Calculated properties

* ZrRh (Pnma): HSE06 cell volume per atom 17.9 Å³/atom [experiment: volume = 19.66 Å³/atom (diffraction)]